Computed values

Sb₃Ga₂N₅ [I4̄m2] was studied in revTPSS, where its density of states within about 0.2 eV of the Fermi energy equals 0.224 states/eV per atom. Within MGGAC, Cd2In3MnS8 [R-3m] is found to have a R at 589 nm of 15.02 %, a refractive index at 589 nm of 2.246, an extinction coefficient at 589 nm of 0.189, a refractive index at 193 nm of 2.405 and an extinction coefficient at 193 nm of 1.362. KTl₂TaSe₄ [I4̄2m] was studied in PBEsol, where its density ρ equals 6.509 g/cm3, its average distance from each atom to its closest neighbor equals 2.702 Å, its a equals 7.800 Å, its c lattice constant equals 7.923 Å and its average nearest-neighbor distance at the 14-coordinate K site equals 3.699 Å. Within r2SCAN, Hg₂Be₄SeTe₅ [P3m1] is found to have a B_0 of 52 GPa. BaCaTi2O6 [Pmm2] was studied in HSE06, where its cell volume per atom equals 12.2 Å³/atom. Sc₅SiTe₄ [I4/m] was studied in HSE06, where its ΔH_f equals -1.24 eV/atom. Within PBEsol, CdGa₂O₄ [P4̄2m] is found to have a second-order elastic constant C33 of 151.3 GPa, a second-order elastic constant C44 of 31.07 GPa and a VRH Poisson's ratio of 0.361. Within HSE06, Ta4WCr3N4 [Amm2] is found to have a calculated bandgap energy of 0.00 eV. Within RPA@PBEsol, TiOsFeAl [F-43m] (remark: doubtful: it includes the strain energy of another functional's geometry) is found to have a ΔH_f of -0.47 eV/atom. Within PBEsol, SrCuSeF [P4/nmm] is found to have a calculated bandgap energy of 1.28 eV. In the lab, SrCuSeF (P4/nmm) shows a band gap of 2.8 eV (film, UV-vis-NIR optical transmission). Cd2Hg3Te5 [I-4m2] was studied in PET-OMat-S+D3(BJ) (machine-learned potential), where its B_0 equals 39 GPa. Within PBEsol+DMFT, Mo₂CuCo₅ [Amm2] is found to have a max. long-lived d moment (PM state) of 0.210 μ_B, a maximum instantaneous local moment of a d shell of 1.778 μ_B and a QP mass enhancement of 1.425. Within LDA, Fe3Sn [P63/mmc] is found to have a net spin moment of 1.55 μ_B/atom. Experiment gives it a net moment of 1.7 μB/atom (at 2 K, by SQUID magnetometry, on a single crystal). NaYCo4O8 [F-43m] (-2% biaxial strain in the (001) plane) was studied in PBEsol, where its strain energy E_s equals 2.243 meV atom⁻¹ and its mean biaxial stress (tension positive) equals -1.685 GPa. Li₆UO₆ [R3̄m] (+2% biaxial strain in the (0001) plane) was studied in HSE06, where its calculated bandgap energy equals 4.05 eV. Ag₂BaNb₂O₇ [I4/mmm] was studied in TASK, where its hole effective mass m_h* harmonically averaged over directions equals 1.766 m0. WCo₅ [Cmmm] was studied in r2SCAN, where its cell volume per atom equals 11.3 Å³/atom. Within SevenNet-l3i5 (machine-learned potential), Cu₂HgTiS₄ [I4̄2m] (+0.75% uniaxial strain along [100]) is found to have a cell volume per atom of 20.7 Å³/atom. Within PET-OMat-S (machine-learned potential), Ni₂Ag₂Cu₃Al₃ [Cm] (at 6 GPa) is found to have a cell volume per atom of 13.5 Å³/atom. CSe2 [P42/mnm] was studied in optB88-vdW, where its calculated direct gap E_g,dir equals 2.108 eV. CuFeBr₂I₂ [P1] (+2% biaxial strain in the (001) plane, other dimensions held) was studied in HSE06, where its largest local magnetic moment (spin contribution) equals 3.933 μ_B, its strain energy E_s equals 0.772 meV atom⁻¹ and its mean biaxial stress (tension positive) equals 0.159 GPa. Within HSE06, MnCr₂SiSe₆ [R3] (+2% biaxial strain in the (0001) plane, other dimensions held) is found to have an average distance from each atom to its closest neighbor of 2.519 Å, a shortest bond length from Mn to its first coordination sphere of 2.630 Å and a maximum distance from Mn to its first-shell neighbors of 2.779 Å. Within PBEsol, Ga4AlBP6 [P3m1] is found to have a cell volume per atom of 18.7 Å³/atom. ZrScTi₂V₂Ru₂ [P4̄m2] was studied in MS-PBEl, where its density of states within about 0.4 eV of the Fermi energy equals 0.602 states/eV per atom and its largest local magnetic moment (spin contribution) equals 2.244 μ_B. Within HSE06, MgAg₂SnTe₄ [Aem2] is found to have a calculated bandgap energy of 0.83 eV. Within HSE06, BaNaBiTe₃ [P2₁/m] is found to have a calculated bandgap energy of 1.12 eV. Within AK13, Ba₅SnS₆ [C2/m] (remark: doubtful) is found to have a hole effective mass m_h* harmonically averaged over directions of 1.798 m0. Ca₂RuSbO₆ [C2/m] (on the lattice of Ca2RuBiO6) was studied in MS-PBEl, where its net spin moment equals 0.10 μ_B/atom. SnSi5C6 [R3] (-3% uniaxial strain along [0001], other dimensions held) was studied in PBEsol (remark: doubtful), where its conduction-band effective mass equals 0.33 m0. CdTiN₂ [Pna2₁] was studied in SG4, where its hole effective mass m_h* harmonically averaged over directions equals 1.159 m0. Mg₂Hg₄SSe₅ [P3m1] (-3% biaxial strain in the (0001) plane, other dimensions held) was studied in r2SCAN-L, where its strain energy E_s equals 18.05 meV atom⁻¹ and its mean biaxial stress (tension positive) equals -3.543 GPa. Within r2SCAN, A15 Fe is found to have a density ρ of 7.751 g/cm3, an average distance from each atom to its closest neighbor of 2.355 Å, an a of 4.574 Å and a mean first-shell distance ⟨R⟩ for the Fe site of 2.636 Å. When Fe (Im-3m) is measured, the density is 7.86 g/cm³ (pure).